Computed values

Task: estimate the PBEsol result for CdZnAsCl (R3m).
Answer: atomic volume 25.4 A^3/atom

Task: estimate the PBE result for BiNa₃Se₃ (P2₁3).
Answer: conduction-band effective mass 0.89 m₀

Q: What does PBE give for PbGe₂SiTe₅ (Cm)?
A: The atomic volume is 33.0 A^3/atom.

Task: estimate the r²SCAN result for AlNbTi₂C₂ (P3m1).
Answer: atomic volume 12.9 A^3/atom

Task: estimate the PBE result for LiAuO (Fddd) (-1.5% uniaxial strain along [100]).
Answer: unit cell dimension a 7.460 Å, b lattice parameter 8.714 Å, cell parameter along the c axis 9.834 Å, density ρ 9.140 g/cc, ⟨d_NN⟩ 1.999 Å and shortest Au nearest-neighbour distance 2.093 Å

Q: What does PBEsol give for AlScY₂O₆ (P6̄m2)?
A: The unit cell dimension a is 3.509 Å, the cell parameter along the c axis is 11.72 Å, the density ρ is 4.593 g/cc, the ⟨d_NN⟩ is 2.007 Å, the shortest Sc nearest-neighbour distance is 2.026 Å and the distance from Sc to its farthest first-shell neighbor is 2.056 Å.

Task: estimate the SevenNet-0 (machine-learned potential) result for Ag₂Co (Fm3̄m).
Answer: atomic volume 18.4 A^3/atom

Q: What does SevenNet-l3i5 (machine-learned potential) give for Nb₂CN (Pmm2) (-1% biaxial strain parallel to (100))?
A: The ΔE vs. the undeformed cell is 3.869 meV/atom and the mean in-plane stress (negative in compression) is -5.450 GPa.

Q: What does PBEsol give for WHfC₂ (P4/mmm)?
A: The atomic volume is 11.1 A^3/atom.

Q: What does r²SCAN give for CsRbAgBiCl6 (F-43m)?
A: The density ρ is 3.978 g/cc, the ⟨d_NN⟩ is 2.909 Å, the unit cell dimension a is 10.77 Å and the ⟨d⟩ from the Bi site to its 6 NNs is 2.703 Å.

Task: estimate the LDA result for GaBAsSb (P3m1).
Answer: density ρ 6.031 g/cc, ⟨d_NN⟩ 2.241 Å, unit cell dimension a 3.284 Å, cell parameter along the c axis 8.174 Å and ⟨d⟩ from the B site to its 4 NNs 2.083 Å

Q: What does r²SCAN give for TaNSe (C2/m)?
A: The formation energy from the elements is -0.86 eV atom⁻¹.

Task: estimate the GFN1-xTB (tight binding) result for AlB₃N₄ (Pm) (+1.8% [100]/[010] shear strain).
Answer: calculated E_gap 0.86 eV

Task: estimate the SevenNet-0 (machine-learned potential) result for ordered AlAs₀.₂₅P₀.₇₅ (P4̄3m).
Answer: lowest zone-centre optic mode frequency (negative when imaginary) 128.8 cm⁻¹

Task: estimate the r²SCAN result for Tm (P63/mmc).
Answer: atomic volume 32.9 A^3/atom
As measured, it has a volume of 30.10 Å³/atom (diffraction).

Task: estimate the PET-OMat-S (machine-learned potential) result for AlTaO4 (Pbcn) (-2% uniaxial strain along [010]).
Answer: ΔE vs. the undeformed cell 4.145 meV/atom and uniaxial stress σ (positive in tension) -6.535 GPa

Q: What does r2SCAN+rVV10 give for ScB₅N₆ (Amm2)?
A: The calculated E_gap is 1.45 eV.

Task: estimate the PBEsol result for Ir2Cu (I4/mcm) (+2% biaxial strain in the (001) plane, other dimensions held).
Answer: calculated E_gap 0.00 eV

Task: estimate the LDA result for Ga₂NbTi (Pmmm).
Answer: unit cell dimension a 2.788 Å, b lattice parameter 3.921 Å, cell parameter along the c axis 5.543 Å, density ρ 7.680 g/cc, ⟨d_NN⟩ 2.738 Å and shortest Ga nearest-neighbour distance 2.710 Å

Task: estimate the PBE result for CrTiCN (P4/mmm) (constrained to the TiHfCN lattice).
Answer: ⟨d_NN⟩ 2.217 Å and ⟨d⟩ from the Cr site to its 6 NNs 2.228 Å

Task: estimate the PET-OMat-S (machine-learned potential) result for SiGe (P-6m2) (-0.8% uniaxial strain along [11-20]).
Answer: atomic volume 21.9 A^3/atom

Task: estimate the PBEsol result for Li3Cu3PAs (P3m1) (+1% uniaxial strain along [1-100]).
Answer: atomic volume 13.4 A^3/atom

Q: What does LDA (VWN) give for NbNO (I4₁md) (+2% [110] uniaxial strain)?
A: The calculated direct band gap is 1.391 eV.
Experiment gives NbNO (P21/c) a band gap of 2.1 eV (film).

Task: estimate the PBE+D3(BJ) result for Mo₃NbS₇Se (P3m1).
Answer: unit cell dimension a 3.202 Å, cell parameter along the c axis 24.09 Å, density ρ 5.311 g/cc, ⟨d_NN⟩ 2.426 Å, shortest Se nearest-neighbour distance 2.524 Å and distance from Se to its farthest first-shell neighbor 2.524 Å